DFT results

Task: estimate the GFN1-xTB (tight binding) result for In4GaN5 in Imm2, #44.
Answer: modulus of rigidity (Hill average) 34.03 GPa, polycrystalline Young's modulus (Hill) 89.46 GPa, Poisson's ratio (Hill) 0.314, empirical-model Hv 5.139 GPa, aggregate compressional wave velocity VP 4.539 km s⁻¹ and shear sound speed (polycrystalline) 2.362 km s⁻¹

Task: estimate the DFT (PBEsol) result for Mg2PdO4 in Cmmm, #65.
Answer: ΔEf -1.82 eV atom⁻¹

Task: estimate the WC result for Rh4GaAlSn2 in Pmmm, #47.
Answer: density of states N(E) averaged over approximately EF ± 0.2 eV 0.358 states/eV per atom

Task: estimate the SG4 result for Ag4Br3I in Pm-3m, #221.
Answer: highest zone-center phonon frequency of the computed cell 130.9 cm⁻¹

Q: What does DFT-LDA give for In4BPAs4 in Imm2, #44?
A: The volume is 23.8 A^3/atom.

Q: What does r2SCAN meta-GGA give for Si3C in P31m, #157?
A: The incompressibility is 140 GPa.

Q: What does DFT (PBEsol) give for chalcopyrite copper aluminum ditelluride (at 0.5 GPa) (remark: without LO-TO splitting)?
A: The highest phonon wavenumber at q = 0 (without LO–TO splitting) is 320 cm⁻¹.

Task: estimate the r²SCAN-L result for SrTiN2 in I-42d, #122.
Answer: electron effective mass 1.63 m_e

Task: estimate the HSE06 hybrid DFT result for LaNbSe4 in P2/c, #13.
Answer: theoretical Eg 1.12 eV

Task: estimate the HSE06 hybrid DFT result for MnRhPtGa in F-43m, #216 (remark: without LO-TO splitting).
Answer: highest phonon wavenumber at q = 0 (without LO–TO splitting) 242 cm⁻¹

Task: estimate the HSE06 hybrid DFT result for Na3Ag2AuC6 in C2/m, #12.
Answer: theoretical Eg 2.09 eV

Task: estimate the HSE06 hybrid DFT result for Hf2N2Se in Immm, #71 (on the lattice of Hf2N2S).
Answer: theoretical direct band gap 2.908 eV

Q: What does r2SCAN meta-GGA give for KNa2Au3SbP in R3m, #160 (-0.8% biaxial strain in the (0001) plane)?
A: The volume is 24.8 A^3/atom.

Task: estimate the vdW-DF3-opt2 result for ZrAuIn in F-43m, #216 (-0.75% biaxial strain in the (111) plane).
Answer: volume 22.2 A^3/atom

Q: What does rev-vdW-DF2 give for ZnHfN2 in P3m1, #156 (+1.5% uniaxial strain along [0001])?
A: The E_strained − E_unstrained is 2.699 meV per atom and the uniaxial stress σ (positive in tension) is 4.862 GPa.

Q: What does r2SCAN meta-GGA give for RuAl3 in Pm-3n, #223?
A: The electron-phonon coupling constant λ is 0.352 and the 300 K electron mean free path is 8.944 nm.

Q: What does SOGGA give for TaW3Mo2 in Cmm2, #35?
A: The ΔEf is -0.05 eV atom⁻¹.

Q: What does r2SCAN meta-GGA give for ScCd3AlO6 in R3m, #160?
A: The lowest q = 0 optical phonon frequency ν_opt (minus sign if imaginary) is 24.35 cm⁻¹.

Q: What does r²SCAN+rVV10 give for Ag2InGaSe2Te2 in C2, #5 (+3% biaxial strain in the (001) plane)?
A: The theoretical direct band gap is 0.487 eV.

Q: What does SevenNet-0+D3(BJ) (machine-learned potential) give for zinc orthostannate in I-42m, #121?
A: The volume is 14.6 A^3/atom.

Task: estimate the HSE06 hybrid DFT result for Sc2Ru4BCSi2 in Amm2 (remark: without LO-TO splitting).
Answer: highest phonon wavenumber at q = 0 (without LO–TO splitting) 635 cm⁻¹

Q: What does PET-OMAD-S (machine-learned potential) give for Pt4Se3S in I-42m, #121?
A: The volume is 20.5 A^3/atom.

Task: estimate the MACE-MPA-0 (machine-learned potential) result for TaPdSi in P-62m, #189.
Answer: incompressibility 210 GPa

Task: estimate the r²SCAN+D3(BJ) result for AsSBr in P2_1/m, #11 (remark: without LO-TO splitting).
Answer: highest phonon wavenumber at q = 0 (without LO–TO splitting) 352 cm⁻¹

Q: What does r²SCAN+rVV10 give for NiSe in R-3m (on the lattice of NiTe)?
A: The density of states N(E) averaged over approximately EF ± 0.2 eV is 0.877 states/eV per atom and the average vF is 3.453 10⁵ m/s.

Task: estimate the PET-OMAD-S (machine-learned potential) result for HfSeH2 in Pmn2_1, #31 (-1% uniaxial strain along [100]) (remark: without LO-TO splitting).
Answer: highest phonon wavenumber at q = 0 (without LO–TO splitting) 1422 cm⁻¹

Q: What does DFT (PBEsol) give for Pd6GeSi2 in P-62m, #189?
A: The density of states N(E) averaged over approximately EF ± 0.2 eV is 0.198 states/eV per atom, the modulus of rigidity (Hill average) is 47.58 GPa, the polycrystalline Young's modulus (Hill) is 131.9 GPa, the elastic constant C11 is 250.6 GPa, the elastic constant C12 is 175.6 GPa and the elastic constant C13 is 180.7 GPa.

In experiments on BaMoO4 (I41/a), the formation enthalpy is -1550 kJ/mol (scheelite, tetragonal, powder, 298.15 K, solution calorimetry).
Q: What does r2SCAN meta-GGA give for scheelite-type BaMoO4 in I41/a?
A: The ΔEf is -2.80 eV atom⁻¹.

Q: What does rev-vdW-DF2 give for BSe in P-3m1?
A: The volume is 16.5 A^3/atom.

Task: estimate the SCAN result for BaTaO3 in Pm-3m.
Answer: volume 13.7 A^3/atom

Q: What does BEEF-vdW give for NaBaTa2O6 in P4/mmm, #123?
A: The volume is 13.4 A^3/atom.

Q: What does r²SCAN+rVV10 give for Mg2Hg2ZnS5 in R3m, #160 (-2.25% biaxial strain in the (11-20) plane, other dimensions held)?
A: The theoretical direct band gap is 0.943 eV.